Simulation summary

We ran GGA-PBEsol on a neutral N vacancy (site 4 of 4) in Hf5VC2N4 (No. 156) (48-site supercell) and found that its density of electronic states g(E) within roughly 0.4 eV on either side of the Fermi level is 0.308 states/eV per atom.

We ran HSE06 on the (010) facet of CoCuInBi (No. 26) (5.5 Å slab) (remark: doubtful: it includes the strain energy of another functional's geometry) and found that its surface energy γ is -0.26 J m⁻².

We ran optB86b-vdW on the (10-10) facet of VCu2 (No. 191) (10.7 Å slab) (remark: doubtful: it includes the strain energy of another functional's geometry) and found that its surface energy γ is 2.58 J m⁻².

We ran HSE06 on AlPd11Sn4 (No. 40) (two widely spaced dopants) and found that its computed HOMO-LUMO energy gap ΔE_HL is 0.000 eV.

When Sr9CaSi6 (No. 12) is calculated with r²SCAN, the density of electronic states g(E) within roughly 0.4 eV on either side of the Fermi level is 0.474 states/eV per atom.

We ran MS-B86bl on CrIr2Zn (No. 123) (remark: doubtful: it includes the strain energy of another functional's geometry) and found that its ΔH_f is -0.17 eV per atom.

When a sheet of InNbO3 (R-3) (1 layer) is calculated with mBEEF, the ionization energy is 6.04 eV.

We ran r²SCAN on a Cs substitutional on Ba in Ba2MnO4 (No. 139) (1 out of 10) (remark: not the ground state) and found that its density of electronic states g(E) within roughly 0.4 eV on either side of the Fermi level is 0.410 states/eV per atom, its DOS spin polarization near E_F is 43.23 %, its total magnetization of the cell is 14.02 μ_B and its maximum spin magnetic moment on a single atom is 2.552 μ_B.

When the (100) facet of BaMg3Ga2 (No. 12) (7.7 Å slab) is calculated with MS1, the electron work function is 3.11 eV.

When a Zr substitutional on Y (next to 1 Sc, 8 Y and 4 Zn) in Y2ScZn (No. 99) (1 out of 16) is calculated with SevenNet-l3i5 (machine-learned potential), the ΔE_sub is 0.47 eV.

When Ca2SnS2O2 (Pbam) is calculated with HSE06, the volume is 18.0 A^3/atom.

We ran GGA-PBEsol on CsRb2Ag3Sb2 (No. 166) and found that its harmonic average of the effective mass of holes over crystal directions is 0.589 mₑ, its G_Hill is 9.92 GPa, its VRH-averaged elastic modulus E is 25.46 GPa, its C11 is 32.30 GPa, its C12 is 11.86 GPa and its C13 is 13.39 GPa.

When the (010) facet of Ba2Cu2HfS5 (No. 12) (3.9 Å slab) is calculated with HISS, the computed lowest direct band-gap energy E_dir is 3.276 eV.

We ran HSE06 on V4Co5Sb5 (I-4) and found that its computed largest spacing between adjacent energy levels near the Fermi level is 1.361 eV and its computed HOMO-LUMO energy gap ΔE_HL is 1.361 eV.

When Pd substituting for Ni (3-fold site) in Ti4NbNi3Ge4 (Pm) (1 in 6) is calculated with r²SCAN, the density of electronic states g(E) within roughly 0.4 eV on either side of the Fermi level is 0.661 states/eV per atom.

We ran GGA-PBEsol on the (101) facet of Mn2FeB2 (No. 127) (9.0 Å slab) and found that its net spin moment is 0.97 μB/atom.

When a neutral H interstitial in Hf8Ga2C3N3 (P-3m1) (48-atom cell, from the pure elements) is calculated with r²SCAN, the E_f is -0.06 eV.

When the (010) facet of In2Al2PSb3 (No. 8) (10.9 Å slab) is calculated with LDA (remark: doubtful: it includes the strain energy of another functional's geometry), the surface energy γ is 0.63 J m⁻².

We ran vdW-DF3-opt2 on the (110) facet of MgPtAs (No. 216) (8.6 Å slab) and found that its computed band-gap energy is 0.00 eV.

We ran GGA-PBEsol on an In substitutional on Sn (site 4 of 6) in Pd6NiAu2Sn6 (No. 156) (1 out of 18) and found that its density of electronic states g(E) within roughly 0.4 eV on either side of the Fermi level is 0.413 states/eV per atom.

When a neutral Ca vacancy in Ca2TiO4 (No. 70) (28-site supercell) is calculated with vdW-DF2, the total magnetization of the cell is 2 μ_B and the maximum spin magnetic moment on a single atom is 0.361 μ_B.

We ran PBEsol+DMFT on Ti2Cu3Al (P63/mmc) and found that its largest paramagnetic-state d-shell local moment at long times is 0.713 μ_B, its highest instantaneous on-site magnetic moment of the d electrons is 1.762 μ_B and its quasiparticle mass enhancement factor m*/m_b is 1.530.

When a Sn substitutional on Ge in rutile GeO2 (1 out of 16) is calculated with HSE06, the computed largest spacing between adjacent energy levels near the Fermi level is 3.639 eV and the computed HOMO-LUMO energy gap ΔE_HL is 3.639 eV. In the lab, undoped GeO2 (rutile, P42/mnm) shows a band gap of 4.68 eV (10 K, optical absorption).

We ran r²SCAN on the (100) surface of AgCd2GaO4 (I-42m) (5.1 Å film) and found that its ionization energy is 6.41 eV.

When HfNi5RuZn (No. 38) is calculated with r²SCAN, the mean separation ⟨d⟩ between ruthenium and its 12 closest neighbors is 2.599 Å.

We ran vdW-DF-cx on the (100) facet of Ti5Si (No. 65) (7.8 Å slab) and found that its electron work function is 3.32 eV.

When neutral Ge on the Si site (site 2 of 6) in Si8CGe7 (No. 8) (32-atom cell, chemical potentials of the pure elements) is calculated with r²SCAN, the E_f is 0.07 eV.

When Y5InGa2 (No. 140) is calculated with MGGAC, the density of electronic states g(E) within roughly 0.4 eV on either side of the Fermi level is 0.724 states/eV per atom.

We ran vdW-DF-cx on NbMoSe3Te (Pmn21) and found that its density of electronic states g(E) within roughly 0.4 eV on either side of the Fermi level is 0.661 states/eV per atom.

We ran r²SCAN on SrAuBi2 (No. 129) and found that its volume is 29.3 A^3/atom.

We ran r²SCAN on a Ca substitutional on Ba in BaCoSi2 (No. 59) (1 out of 8) and found that its ΔE_sub is 0.22 eV.

When Zr3Ti3CoSe2 (P-62m) is calculated with GGA-PBEsol, the compression modulus is 145 GPa.